Computed values

PBEsol predicts that Co9Al2Ge (P-3m1) has a DOS within ~0.4 eV of E_F of 1.478 states/eV per atom, a spin polarisation near the Fermi level of -64.16 % and a max. atomic spin moment m_s of 1.216 μ_B.

vdW-DF-cx predicts that TiZrGe (Cmcm) has a DOS within ~0.4 eV of E_F of 1.157 states/eV per atom.

r2SCAN predicts that HfZr3N4 (C2/m) (uniaxial [100] strain of +2.4%) has a DOS within ~0.4 eV of E_F of 0.310 states/eV per atom.

r2SCAN predicts that HfTi3Si4 (Pmc2_1) has a DOS within ~0.4 eV of E_F of 0.356 states/eV per atom and a total-energy difference E − E(ordered P21/m) of 2.807 meV atom⁻¹.

vdW-DF-C09 predicts that LuFe6Ge3Si3 (P-6m2) (uniaxial [0001] strain of +0.8%) has a DOS within ~0.4 eV of E_F of 0.813 states/eV per atom, a spin polarisation near the Fermi level of -43.71 % and a max. atomic spin moment m_s of 1.212 μ_B.

WC gives V10Ge3Si3 (P-62m) a DOS within ~0.4 eV of E_F of 0.842 states/eV per atom.

GFN1-xTB (tight binding) gives W3NbS5Se3 (P3m1) (remark: doubtful: it relaxed to a cell whose proportions differ from the given one's by over 8%) a DOS within ~0.4 eV of E_F of 0.319 states/eV per atom.

r²SCAN+rVV10 predicts that W2MoZrS8 (P-6m2) has a DOS within ~0.4 eV of E_F of 0.136 states/eV per atom.

PBEsol predicts that MnFeNi2P2 (Pmn2_1) ((001) plane strained biaxially by +2%) has a DOS within ~0.4 eV of E_F of 0.692 states/eV per atom, a spin polarisation near the Fermi level of -49.80 %, a max. atomic spin moment m_s of 1.904 μ_B, an energy relative to the unstrained structure of 7.846 meV atom⁻¹ and an average in-plane stress (tensile positive) of 5.974 GPa.

vdW-DF-cx predicts that D03 Fe3Ga (antiferromagnetic order between adjacent (110) planes) has a DOS within ~0.4 eV of E_F of 1.126 states/eV per atom and a max. atomic spin moment m_s of 2.151 μ_B. As measured, Fe3Ga (Fm-3m) has an ordered moment of 2.5 μB (for Fe).

PBE predicts that RuCo3Si8 (Cmmm) has a DOS within ~0.4 eV of E_F of 0.420 states/eV per atom, a shear modulus (VRH average) of 48.18 GPa and an isotropic Young's modulus in the Voigt–Reuss–Hill (VRH) scheme of 132.5 GPa.

PBE predicts that GeSi8C3 (Cm) (+1% uniaxial strain along [001]) has a DOS within ~0.4 eV of E_F of 0.130 states/eV per atom.

LDA gives Hf2Ru2AsP (P-6) ((0001) plane strained biaxially by +2%) a DOS within ~0.4 eV of E_F of 0.581 states/eV per atom, an energy relative to the unstrained structure of 12.33 meV atom⁻¹ and an average in-plane stress (tensile positive) of 6.551 GPa.

LDA gives Mg2VO4 (Fd-3m) (moments aligned ferromagnetically) (remark: doubtful: the average over energy may be far from the value at the Fermi level itself, and can even change the other way) a DOS within ~0.4 eV of E_F of 0.378 states/eV per atom and a spin polarisation near the Fermi level of 97.14 %.

r2SCAN predicts that cementite-type Ni3C (uniaxial [001] strain of +2.4%) has a DOS within ~0.4 eV of E_F of 0.657 states/eV per atom, an energy relative to the unstrained structure of 3.442 meV atom⁻¹ and a longitudinal stress in uniaxial tension (+) or compression (−) of 5.184 GPa.

PBEsol gives Nb3HfO8 (C222) (using the Nb3TiO8 cell parameters) a DOS within ~0.4 eV of E_F of 0.329 states/eV per atom.